Na6Si3OS8 (P21/c) by HSE06+D3 → theoretical smallest direct band-gap energy E$_{g}$,dir 4.86 eV
Tl$_{3}$VS$_{4}$ (thallium vanadium sulfide) (I-43m), on the r2SCAN+rVV10 structure by G0W0@r2SCAN → theoretical smallest direct band-gap energy E$_{g}$,dir 2.91 eV [experimental value: band gap = 1.8 eV]
BaHo$_{2}$ZnO$_{5}$ (Pnma) by B3LYP (remark: 4f levels left out) → theoretical smallest direct band-gap energy E$_{g}$,dir 5.08 eV
Ba$_{2}$Cu$_{3}$O$_{4}$Cl$_{2}$ (I4/mmm) by r2SCAN0 → theoretical smallest direct band-gap energy E$_{g}$,dir 4.80 eV
KYbSiS$_{4}$ (P2$_{1}$) by PBE0 → theoretical smallest direct band-gap energy E$_{g}$,dir 2.91 eV
cubic aluminum nitride (F-43m) by HSE06+D3 → theoretical smallest direct band-gap energy E$_{g}$,dir 5.81 eV [experimental value: AlN (F-43m): smallest direct gap = 5.93 eV (film, spectroscopic ellipsometry)]
Bi$_{2}$Hg$_{3}$S$_{2}$Cl$_{8}$ (C2/m), on the r2SCAN+rVV10 structure by PBE0 → theoretical smallest direct band-gap energy E$_{g}$,dir 4.82 eV [experimental value: band gap = 3.26 eV (optical measurement)]
Tl$_{2}$Cu$_{2}$SnS$_{4}$ (Ibam), on the r2SCAN structure by LC-ωPBE → theoretical smallest direct band-gap energy E$_{g}$,dir 5.93 eV